Computed values

We ran DFT (r2SCAN) on trigonal CrSe2 [P-3m1] (remark: doubtful: it includes the strain energy of another functional's geometry) and found that its E_form is -0.6 eV atom⁻¹.
When cubic NaMoCs2F6 [Fm-3m] is calculated with DFT-PBE, the E_form is -2.6 eV atom⁻¹.
We ran r2SCAN+SOC on W3Si [P42/nbc] (remark: doubtful: it includes the strain energy of another functional's geometry) and found that its E_form is 0.0 eV atom⁻¹.
When monoclinic InAlSc4N6 [C2/m] is calculated with PET-MAD-S 1.6 (machine-learned potential), the E_form is -1.7 eV atom⁻¹.
We ran PET-MAD-S 1.6 (machine-learned potential) on Hg2Zn3S4Se [R3m] and found that its E_form is -0.6 eV atom⁻¹.
We ran PBE+SOC on KAlF4 [I-4m2] (remark: doubtful: it includes the strain energy of another functional's geometry) and found that its E_form is -3.3 eV atom⁻¹.
We ran DFT (r2SCAN) on TaSiC2 [P3m1] (P3m1 order with 38% unlike pairs) (remark: doubtful: it includes the strain energy of another functional's geometry) and found that its E_form is -0.1 eV atom⁻¹.
We ran DFT (r2SCAN) on rhombohedral AlBiSc2O6 [R3] and found that its E_form is -3.0 eV atom⁻¹.
We ran DFT-PBE on monoclinic AuNiP3 [C2/m] and found that its E_form is -0.2 eV atom⁻¹.
When monoclinic Nb2YLaO8 [C2] is calculated with DFT-PBE (remark: doubtful: it includes the strain energy of another functional's geometry), the E_form is -3.2 eV atom⁻¹.
When Hg3NiO4 [P63mc] is calculated with PBE+U, the E_form is -0.6 eV atom⁻¹.
We ran rSCAN on TiSi [Cmmm] (remark: doubtful: it includes the strain energy of another functional's geometry) and found that its E_form is -0.5 eV atom⁻¹. Experimentally, TiSi (Pnma) has a formation enthalpy of -143 kJ/mol (mass spectrometry).
We ran PET-OMAD-S (machine-learned potential) on rhombohedral PbGe4Se3Te2 [R3m] and found that its E_form is -0.2 eV atom⁻¹.
When ZrSiC2 [P63mc] is calculated with DFT-PBE, the E_form is 0.0 eV atom⁻¹.
When tetragonal InMn2AgTe4 [I-42m] is calculated with DFT-PBEsol (remark: doubtful: it includes the strain energy of another functional's geometry), the E_form is 0.0 eV atom⁻¹.
We ran DFT-PBEsol on rhombohedral Cd2AsI [R-3m] and found that its E_form is -0.2 eV atom⁻¹.
We ran DFT-PBE on GeHf3O8 [Amm2] and found that its E_form is -3.0 eV atom⁻¹.
When Pd2Te2SeS [P3m1] (P3m1 order with 38% unlike pairs) is calculated with PBE+D3(BJ), the E_form is -0.3 eV atom⁻¹.
When cubic fluorite SnO2 is calculated with DFT-PBE, the E_form is -1.4 eV atom⁻¹. Experiment gives SnO2 (tetragonal, P42/mnm) a formation enthalpy of -580.7 kJ/mol, or -2.006 eV/atom (298 K).
We ran MACE-MPA-0 (machine-learned potential) on tetragonal CeAsO [P4/nmm] and found that its E_form is -2.2 eV atom⁻¹.
We ran MACE-MPA-0 (machine-learned potential) on Ti3NbC4 [R-3m] and found that its E_form is -0.8 eV atom⁻¹.
We ran DFT-PBEsol on trigonal InAgOS [P3m1] and found that its E_form is -0.5 eV atom⁻¹.
When trigonal VSi5C6 [P3m1] is calculated with DFT (r2SCAN) (remark: doubtful: it includes the strain energy of another functional's geometry), the E_form is -0.2 eV atom⁻¹.
When orthorhombic CrSO4 [Pnma] is calculated with PBE+U, the E_form is -2.0 eV atom⁻¹.